We ran PBE+D3(BJ) on a 2D sheet of CuSnO2 (#99) (3 layers) and found that its energy of cleavage is 0.40 J m⁻².
Experimentally, LuS (Fm-3m) has a volume of 18.82 Å³/atom (diffraction). When rocksalt LuS (#225) is calculated with WC, the volume is 18.8 Å³ per atom.
When ordered SnSe0.625S0.375 (#8) is calculated with r²SCAN, the direction-averaged hole mass m_h (harmonic mean) is 0.257 m0.
We ran GGA-PBEsol on the (11-20) surface of SbTiO3 (R3m) (5.6 Å film) and found that its specific surface energy is 0.18 J m⁻².
We ran GGA-PBE on the (001) surface of PtPdSe2S2 (P21/c) (11.3 Å film) and found that its conduction band minimum below the vacuum level is 4.56 eV.
We ran GGA-PBE on MgZnSiGeO6 (R3) and found that its average electron effective mass is 0.33 m0.
When the (0001) facet of InGaO3 (#148) (9.4 Å film) is calculated with MACE-MPA-0+D3(BJ) (machine-learned potential), the specific surface energy is 1.51 J m⁻².
We ran LDA on β-Bi2Pd and found that its density of states within about 0.2 eV of the Fermi energy is 0.398 states/eV per atom and its mean Fermi velocity ⟨v_F⟩ is 9.122 10⁵ m/s.
We ran LDA on substitutional As on the S site (next to 2 Cd and 2 Zn) in CdZn2S3 (#119) (1 in 15) and found that its total spin moment per cell is 1 Bohr magnetons and its maximum local spin moment is 0.441 Bohr magnetons.
We ran r2SCAN+D3(BJ) on TaMo3Se8 (#8) and found that its ΔE_f is -0.79 eV/atom.
When substitutional Sb on the Te site (site 1 of 2) in ordered AlTe0.5Se0.5 (#156) (1 in 8) is calculated with rev-vdW-DF2, the calculated largest spacing between adjacent energy levels near the Fermi level is 0.631 eV and the calculated gap between the highest occupied and lowest unoccupied levels is 0.000 eV.
When the (001) facet of clinopyroxene MgGeO3 (#15) (10.2 Å film) is calculated with GGA-PBEsol, the average nearest-neighbor distance is 1.807 Å and the separation of the film's two opposite outermost atomic planes is 9.071 Å.
We ran r2SCAN+rVV10 on a sheet of H2MnO2 and found that its ionisation energy is 2.03 eV.
We ran PBE+D3(BJ) on ordered In0.5Al0.5N (#8) and found that its ΔE_f is -0.78 eV/atom.
When the (100) facet of BiSbSe3 (#62) (17.4 Å film) is calculated with PW91 (remark: doubtful: it includes the strain energy of another functional's geometry), the specific surface energy is 0.04 J m⁻².
We ran PET-OMAD-S (machine-learned potential) on substitutional Cd on the Sb site in Au5Sb (#155) (1 in 4) and found that its substitutional energy is -0.78 eV.
We ran GGA-PBEsol on B3Al2As5 (C2) (remark: doubtful: it includes the strain energy of another functional's geometry) and found that its ΔE_f is -0.05 eV/atom.
In the lab, bulk GeS0.5Se0.5 (alloy, Pnma) shows a smallest direct gap of 1.38 eV (polarised absorption and photoreflectance). When a 2D sheet of ordered GeS0.5Se0.5 (#11) (1 layer) is calculated with HSE06@PBE, the calculated minimum direct energy gap is 1.801 eV.
We ran GGA-PBEsol on a neutral Hg monovacancy (site 1 of 2) in Hg4GaVO8 (#22) (28-atom cell) and found that its mean radial shift ⟨Δr⟩ of the defect's first neighbours (negative if inward) is 0.054 Å and its greatest distance moved by any host atom is 0.294 Å.
We ran GGA-PBEsol on the (11-20) facet of CdCrSe2 (#160) (4.2 Å film) and found that its maximum local spin moment is 3.562 Bohr magnetons.
We ran GGA-PBEsol on a neutral Zn-on-Be antisite defect (site 2 of 2) in ordered BeZn0.5Cd1.5Te3 (#1) (36-atom cell, from the pure elements) and found that its defect formation enthalpy ΔH_f is -0.21 eV.
We ran GGA-PBE on substitutional Ca on the Sr site in SrPtSi (#198) (25% Ca) and found that its density of states within about 0.4 eV of the Fermi energy is 0.274 states/eV per atom.
We ran GGA-PBEsol on In5AlN6 (P3m1) and found that its cell length a is 3.463 Å and its c-axis length is 16.90 Å.
When Cd2AlGa3S8 (C2) is calculated with mBJ, the average electron effective mass is 0.31 m0.
We ran GGA-PBE on the (100) facet of ZnSO4 (#82) (10.0 Å film) and found that its specific surface energy is 0.35 J m⁻².
When HfTa3O8 (#139) is calculated with MACE-MPA-0 (machine-learned potential), the K_0 is 300 GPa.
When substitutional N on the C site in Mo3Al2C (#213) (1 in 4) is calculated with GGA-PBEsol, the cell length a is 6.816 Å, the mean dopant-site bond length (CN = 6) is 2.128 Å and the relative variation of the volume per atom is -0.377 %.
When the (100) surface of Ga2AlP3 (I-4m2) (3.9 Å film) is calculated with HSE06@PBE, the conduction band minimum below the vacuum level is 3.41 eV.
We ran GGA-PBEsol on the (100) surface of In5As3Sb2 (I-4m2) (8.9 Å film) and found that its average nearest-neighbor distance is 2.680 Å, its separation of the film's two opposite outermost atomic planes is 7.512 Å and its minimum distance between any two atoms is 2.605 Å.
We ran r²SCAN on Ga2AlAs2Sb (#156) and found that its cell length a is 4.123 Å and its c-axis length is 10.11 Å.
We ran GLLB-SC on a sheet of MoSeTe (P-3m1) (2 layers) and found that its calculated minimum direct energy gap is 1.638 eV.
When substitutional Cd on the Sc site (site 1 of 2) in GaSc3O6 (#148) (1 in 12) is calculated with r2SCAN+rVV10, the total spin moment per cell is 1 Bohr magnetons and the maximum local spin moment is 0.106 Bohr magnetons.